Formula  Space group  System  Method  Remark  Result  observed
Pd  Fm-3m  -  r2SCAN+SOC  -  atomic volume 15.0 Å³ per atom  volume 14.75 Å³/atom (diffraction)
Ge2SbGaTe5  P3m1  -  SCAN  -  theoretical band gap 0.00 eV  -
ordered LiCl₀.₅I₀.₅  P4mm  -  rev-vdW-DF2  -  formation enthalpy -1.70 eV/atom  -
HfZrTi₂O₈  Pmmm  (001)-plane biaxial strain: -2%  r²SCAN  -  orientationally averaged effective hole mass (harmonic average) 2.382 m_e; strain energy Es 18.14 meV per atom; average in-plane stress (tensile positive) -13.05 GPa  -
Ni₃Al₄  C2/m  -0.5% [001] uniaxial strain  PBE  -  atomic volume 14.5 Å³ per atom  -
InAuSb2  R3m  -  r²SCAN  -  DOS within ~0.2 eV of EF 0.567 states/eV per atom; ⟨vF⟩ 6.694 10⁵ m/s  -
ordered Si₀.₅Ge₀.₅  P3m1  -  GW (G0W0@PBE)  -  theoretical band gap 0.70 eV  Si0.5Ge0.5 (alloy, amorphous): optical gap 1.43 eV (film, hydrogenated a-Si,Ge:H, about 50 at.% Ge, magnetron sputtered, Tauc plot)
Mo₃ReS₈  P-6m2  -3.6% biaxial (0001) strain at constant perpendicular cell length  rev-vdW-DF2  -  DOS within ~0.4 eV of EF 0.216 states/eV per atom  -
HfV₂TiSi₈  Cm  keeping the HfZr₂TiSi₈ lattice  r²SCAN  -  nearest-neighbor distance averaged over all atoms 2.557 Å; ⟨dNN⟩ (V site, 10-fold coordination) 2.749 Å  -
La₂ZnSiO₆  P4/mmm  -  PBEsol  -  atomic volume 11.2 Å³ per atom  -
ZnTiO3  Pna21  +1.5% biaxial strain in the (001) plane  PBE  -  strain energy Es 3.004 meV per atom; average in-plane stress (tensile positive) 3.248 GPa  -
rutile niobium dioxide  P4₂/mnm  -  MACE-MPA-0 (machine-learned potential)  -  GH 72.56 GPa; VRH-averaged elastic modulus E 196.9 GPa; elastic constant C11 298.4 GPa; elastic constant C12 209.2 GPa; elastic constant C13 190.9 GPa; elastic constant C33 292.5 GPa  NbO2 (tetragonal, I41/a): shear modulus 97.7 GPa (298 K, Hill average from single-crystal constants, ultrasonic pulse)
TaW2MoS8  Pmm2  +0.8% uniaxial strain along [100]  PBE+D3(BJ)  -  first-shell W bond distance (max.) 2.417 Å; strain averaged over the two transverse directions -0.131 %  -
rock-salt germanium selenide  -  -  LDA  -  longitudinal wave speed cL in a polycrystal 4.880 km/s; aggregate shear-wave velocity VS 3.011 km/s; Debye temperature (elastic) 358.4 K  -
CaTiO2Te  P3m1  -  PBE  -  unit-cell parameter a 3.660 Å; cell parameter along the c axis 7.222 Å; ρ_calc 4.905 g cm⁻³; nearest-neighbor distance averaged over all atoms 2.219 Å; d_min(O–first shell) 1.906 Å; first-shell O bond distance (max.) 2.679 Å  -
HfNbC₂  P4/mmm  +1.6% biaxial (100) strain at constant perpendicular cell length  PBE  without LO-TO splitting  ω_max(Γ) 574 cm^-1  -